Within DFT (r2SCAN), NiPtFeCr (space group Pmm2) (-0.75% biaxial strain parallel to (100)) is found to have a D(E) averaged from about 0.4 eV below to about 0.4 eV above E_F of 0.763 states/eV per atom, a maximum site-projected spin moment of 3.121 μB, a total energy per atom referenced to zero strain of 1.769 meV/atom and a mean biaxial stress (tension positive) of -2.932 GPa.
Within DFT (PBE), CaZnGeSe3 (space group P-6) is found to have a calculated band-gap energy of 0.00 eV.
Ga2FeSe4 (space group I-42m) was studied in DFT (PBEsol), where its net spin moment equals 0.57 μB per atom.
Within DFT (PBE), Al2NP (space group P3m1) is found to have an elastic constant C44 of 50.05 GPa, a ν_VRH of 0.276, a calculated Vickers hardness (empirical relation) of 8.456 GPa, a speed of sound (longitudinal, polycrystalline) of 8.249 km/s, a polycrystalline shear wave velocity of 4.589 km/s and an elastic-constant Debye temperature T_D of 611.0 K.
Within DFT (PBE), Sn2PbBaS4 (space group C2/m) (+1.5% biaxial strain parallel to (010)) is found to have a volume per atom of 28.5 Å³ per atom.
Cu3Co3FeCr (space group P-4m2) was studied in DFT (LDA), where its D(E) averaged from about 0.2 eV below to about 0.2 eV above E_F equals 1.093 states/eV per atom, its spin polarization near E_F equals -8.60 % and its maximum site-projected spin moment equals 2.681 μB.
Within DFT (PBEsol), FeCrB4 (space group P-6m2) is found to have a volume per atom of 7.7 Å³ per atom.
Bi2NiMn (space group P-3m1) was studied in SevenNet-l3i5 (machine-learned potential), where its G_H equals 27.31 GPa, its VRH Young's modulus equals 73.12 GPa, its elastic constant C11 equals 96.32 GPa, its elastic constant C12 equals 55.57 GPa, its elastic constant C13 equals 64.74 GPa and its elastic constant C33 equals 128.8 GPa.
Within DFT (PBE), Sc2MgSiO6 (space group P-6m2) is found to have a volume per atom of 11.0 Å³ per atom.
W2NaS4 (space group P2/m) was studied in DFT (PBE), where its D_calc equals 6.286 g/cm³, its mean NN distance equals 2.506 angstrom, its a equals 5.598 angstrom, its lattice constant b equals 3.267 angstrom, its unit cell dimension c equals 7.495 angstrom and its lattice parameter β (conventional cell) equals 90.12 deg.
wurtzite AlN (space group P63mc) was studied in DFT (LDA) (remark: without LO-TO splitting), where its highest phonon wavenumber at q = 0 (without LO–TO splitting) equals 731 cm-1. As measured, AlN (F-43m) has a highest zone-centre phonon of 646 cm⁻¹ (film, infrared spectroscopic ellipsometry).
Within MS2, FeLaBa2O6 (space group Fm-3m) (remark: doubtful: it includes the strain energy of another functional's geometry) is found to have a formation enthalpy of -2.58 eV atom⁻¹.
Within DFT (PBEsol), NiIrGeSi (space group Pmc2_1) (+3.6% [001] uniaxial strain, lateral dimensions fixed) (remark: doubtful) is found to have a total energy per atom referenced to zero strain of 17.71 meV/atom.
Mg3CuO4 (space group Pm-3m) (+0.5% biaxial strain in the (001) plane) was studied in PET-OMat-S (machine-learned potential), where its total energy per atom referenced to zero strain equals 0.410 meV/atom and its mean biaxial stress (tension positive) equals 1.334 GPa.
W3NbS2Se6 (space group P3m1) (+3.6% biaxial strain parallel to (0001)) was studied in r²SCAN+D3(BJ), where its perpendicular strain ε_⊥ along the (0001) normal equals -1.262 %.
Sn3SeTe2 (space group P-3m1) was studied in DFT (PBE), where its D_calc equals 6.139 g/cm³, its mean NN distance equals 3.123 angstrom, its a equals 4.453 angstrom, its unit cell dimension c equals 10.87 angstrom and its average Sn-site bond length (6 nearest neighbors) equals 3.147 angstrom.
Within DFT (PBEsol), CdNiBa2C6 (space group Fm-3m) is found to have a spin polarization near E_F of -32.52 %.
Within PET-MAD-S 1.6 (machine-learned potential), SiC (space group P-6m2) is found to have a ΔE relative to Pm of 410.7 meV/atom.
3R-MoSe2 (space group R3m) (-1% biaxial strain in the (0001) plane) was studied in GLLB-SC, where its calculated band-gap energy equals 1.23 eV. Experimentally, MoSe2 (R3m) has an optical gap of 1.54 eV (nanostructure, 1 layer, photoluminescence).
Within DFT (PBE), NbN (space group I4_1md) (-2.25% (001) biaxial strain, out-of-plane dimension fixed) is found to have a mean NN distance of 2.185 angstrom, a shortest bond length from N to its first coordination sphere of 2.185 angstrom and a longest N bond length in the first coordination shell of 2.240 angstrom.
AgSbSeTe (space group P3m1) (-1% biaxial strain parallel to (0001)) was studied in DFT (PBE), where its total energy per atom referenced to zero strain equals 1.285 meV/atom and its mean biaxial stress (tension positive) equals -0.771 GPa.
AlInSc2O6 (space group R3) (+1% biaxial strain parallel to (0001)) was studied in hybrid DFT (HSE06), where its calculated minimum direct band gap equals 5.478 eV.
Mo3WNbTa3 (space group Cmm2) (-0.5% biaxial strain parallel to (001)) was studied in DFT (PBE), where its longest Nb bond length in the first coordination shell equals 2.811 angstrom and its perpendicular strain ε_⊥ along the (001) normal equals 0.518 %.
In2SeS (space group P-6m2) was studied in r²SCAN+D4 (remark: doubtful: it includes the strain energy of another functional's geometry), where its formation enthalpy equals -0.70 eV atom⁻¹.